Q: What does BLYP give for rock salt PbSe in Fm-3m (remark: negative for an imaginary frequency, so the structure is unstable in this method; without LO-TO splitting)?
A: The top zone-centre optical mode is -38 cm-1.
Experimentally, it has a zone-centre TO phonon of 5.4 meV, or 43.6 cm⁻¹ (far-infrared reflection).

Q: What does DFT-r2SCAN give for Ti2InC in P63/mmc (remark: without LO-TO splitting)?
A: The top zone-centre optical mode is 632 cm-1.

Q: What does rVV10 give for tetragonal ZrSiS in P4/nmm (remark: without LO-TO splitting)?
A: The top zone-centre optical mode is 334 cm-1.
Measurements on it find a highest zone-centre phonon of 347 cm⁻¹ (tetragonal PbFCl-type, single crystal, 300 K, Raman spectroscopy).

Task: estimate the BLYP result for rock salt PbTe (remark: negative for an imaginary frequency, so the structure is unstable in this method; without LO-TO splitting).
Answer: top zone-centre optical mode -41 cm-1
Experimentally, PbTe (Fm-3m) has a highest zone-centre phonon of 31.69 cm⁻¹ (300 K, zone-centre TO phonon).

Task: estimate the vdW-DF3-opt2 result for monoclinic AgAuTe4 in P2/c (remark: without LO-TO splitting).
Answer: top zone-centre optical mode 162 cm-1
In the lab, AgAuTe4 (P2/c) shows a highest zone-centre phonon of 158 cm⁻¹ (300 K, polarized Raman).

Q: What does AM05 give for cubic NaI in Fm-3m (remark: without LO-TO splitting)?
A: The top zone-centre optical mode is 103 cm-1.
Experiment gives NaI (Fm-3m) a highest zone-centre phonon of 115 cm⁻¹ (film, far-infrared transmission).

Task: estimate the DFT-PBE result for CsCl-type TlBr in Pm-3m (remark: too near zero to be told from an imaginary frequency; without LO-TO splitting).
Answer: top zone-centre optical mode 17 cm-1
Measurements on it find a zone-centre TO phonon of 5.6 meV (CsCl type, 4 K).

Q: What does DFT-PBEsol give for rock-salt EuS in Fm-3m (remark: without LO-TO splitting)?
A: The top zone-centre optical mode is 221 cm-1.
As measured, it has a zone-centre TO phonon of 178.4 cm⁻¹ (cubic, IR measurement).

Q: What does RPBE give for CsCl-type TlCl (remark: negative for an imaginary frequency, so the structure is unstable in this method; without LO-TO splitting)?
A: The top zone-centre optical mode is -43 cm-1.
In the lab, TlCl (Pm-3m) shows a zone-centre TO phonon of 63.7 cm⁻¹ (CsCl type).

Q: What does r2SCAN, harmonic give for Ta2AlC MAX phase in P63/mmc (remark: without LO-TO splitting)?
A: The top zone-centre optical mode is 666 cm-1.

Task: estimate the r2SCAN+D4 result for Cu2SnS3 in Cc (remark: without LO-TO splitting).
Answer: top zone-centre optical mode 360 cm-1

Task: estimate the BLYP result for orthorhombic Ag2WO4 in Pnn2 (remark: without LO-TO splitting).
Answer: top zone-centre optical mode 845 cm-1
When Ag2WO4 (Fd-3m) is measured, the highest zone-centre phonon is 912 cm⁻¹ (powder, micro-Raman).

Q: What does optB86b-vdW give for delafossite LaCuO2 in R-3m (remark: without LO-TO splitting)?
A: The top zone-centre optical mode is 635 cm-1.
In experiments on it, the highest zone-centre phonon is 652 cm⁻¹ (3-layer polytype, powder, Raman).

Task: estimate the revPBE result for orthorhombic MgFe2O4 in Imma (remark: without LO-TO splitting).
Answer: top zone-centre optical mode 592 cm-1

Q: What does DFT-r2SCAN give for tetragonal Ca12Al14O33 in I-4 (remark: without LO-TO splitting)?
A: The top zone-centre optical mode is 933 cm-1.

Task: estimate the r2SCAN0 result for tetragonal AgGaS2 (remark: without LO-TO splitting).
Answer: top zone-centre optical mode 377 cm-1
In experiments on it, the highest zone-centre phonon is 368.3 cm⁻¹ (E(TO) mode).